DFT results

Calculations on orthorhombic Fe₇C₃ (Pnma) with PBE+D3 yield a spin moment of Fe of 1.81 μB.
With BEEF-vdW, we obtain for siderite (iron carbonate) (R-3c) a spin moment of Fe of 3.40 μB. Experiment gives it an ordered moment of 5 μB (calcite type, for Fe, neutron diffraction).
Calculations on iron phosphorus trisulfide (C2/m) with rev-vdW-DF2 yield a spin moment of Fe of 0.00 μB. In experiments on FePS3 (C2/m), the ordered moment is 4.52 μB (monoclinic layered, single crystal, for Fe, 2 K, single-crystal neutron diffraction).
With LDA, we obtain for terbium iron garnet (Tb₃Fe₅O₁₂) (remark: 4f moments left out) a spin moment of Fe of 3.20 μB.
Calculations on triiron aluminide (Fm-3m) with r2SCAN+rVV10 yield a spin moment of Fe of 2.63 μB. In experiments on it, the ordered moment is 2.14 μB (D03, for Fe, the other Fe site, not Fe1).
Calculations on BaFe₂Se₃ (Pnma) with LDA yield a spin moment of Fe of 1.08 μB. In experiments on it, the ordered moment is 2.8 μB (orthorhombic Pnma, powder, for Fe, neutron scattering).
Calculations on ilmenite (iron(II) titanate) with BLYP yield a spin moment of Fe of 3.38 μB. In experiments on it, the ordered moment is 4 μB (ilmenite, for Fe).
With r2SCAN+rVV10, we obtain for Ca3Fe2Si3O12 (Ia-3d) a spin moment of Fe of 3.98 μB.
With HSE06+D3, we obtain for thiospinel iron chromium sulfide (remark: D3 may have made this false) a spin moment of Fe of 3.41 μB and a spin moment of Cr of 2.78 μB. As measured, FeCr2S4 (Fd-3m) has an ordered moment of 3.69 μB (for Fe, 4 K, neutron powder diffraction) and an ordered moment of 2.64 μB (for Cr, at 4 K, by neutron diffraction, on a powder).
With PBEsol, we obtain for B20 iron germanide a spin moment of Fe of 1.09 μB. In the lab, it shows an ordered moment of 1 μB (cubic B20, for Fe, quoted from earlier work).
With RPBE, we obtain for YIG (Ia-3d) a spin moment of Fe of 3.63 μB. In experiments on Y3Fe5O12 (Ia-3d), the ordered moment is 3.75 μB (garnet, for Fe, octahedral (a) site, polarized neutron diffraction).
With rev-vdW-DF2, we obtain for rhombohedral bismuth ferrite a spin moment of Fe of 3.44 μB. In experiments on it, the ordered moment is 3.7 μB (perovskite, for Fe, neutron diffraction).
With AM05, we obtain for triphylite (lithium iron phosphate) a spin moment of Fe of 3.32 μB. Experimentally, it has an ordered moment of 3.93 μB (olivine, single crystal, for Fe, 10 K, single-crystal neutron diffraction).
Calculations on pyrite iron disulfide (Pa-3) with rev-vdW-DF2 yield a spin moment of Fe of 0.00 μB.
With optB86b-vdW, we obtain for CdCl2-type ferrous chloride a spin moment of Fe of 3.46 μB. In experiments on it, the ordered moment is 4.4 μB (hexagonal, for Fe, neutron diffraction).
Calculations on magnetite (iron(II,III) oxide) (Fd-3m) with revPBE+D3 (remark: D3 may have made this false) yield a spin moment of Fe of 3.41 μB. When it is measured, the ordered moment is 3.82 μB (single crystal, for Fe, 298 K, A (tetrahedral) site, 1.2% Ti, room temperature uncertain).
Calculations on rutile-type iron(II) fluoride with r2SCAN yield a spin moment of Fe of 3.39 μB. Experimentally, FeF2 (P42/mnm) has an ordered moment of 4 μB (for Fe, 23 K).
Calculations on Ba₂BiFeS₅ (Pnma) with PBE+D3 yield a spin moment of Fe of 3.20 μB. When it is measured, the ordered moment is 3.78 μB (orthorhombic Pnma, for Fe, neutron powder diffraction).
Calculations on chalcopyrite copper iron sulfide with optB86b-vdW yield a spin moment of Fe of 2.87 μB. As measured, it has an ordered moment of 3.9 μB (chalcopyrite, for Fe).
Calculations on L12 Fe3Pt (Pm-3m) with revPBE+D3 yield a spin moment of Fe of 2.69 μB and a spin moment of Pt of 0.39 μB. As measured, it has an ordered moment of 2.7 μB (Cu3Au type, for Fe, 4.2 K, atomically ordered) and an ordered moment of 0.5 μB (ordered fcc, for Pt).
With LAK, we obtain for FeAl (Pm-3m) a spin moment of Fe of 2.66 μB. Measurements on FeAl (Pm-3m) find an ordered moment of 0 μB (for Fe).
Calculations on Fe₂BP₃O₁₂ (P6₃/m) with AM05 yield a spin moment of Fe of 3.74 μB.
With r2SCAN+rVV10, we obtain for beta-FeSe (P4/nmm) a spin moment of Fe of 3.05 μB.
Calculations on BaFeSi4O10 (P4/ncc) with PBE+U yield a spin moment of Fe of 3.40 μB.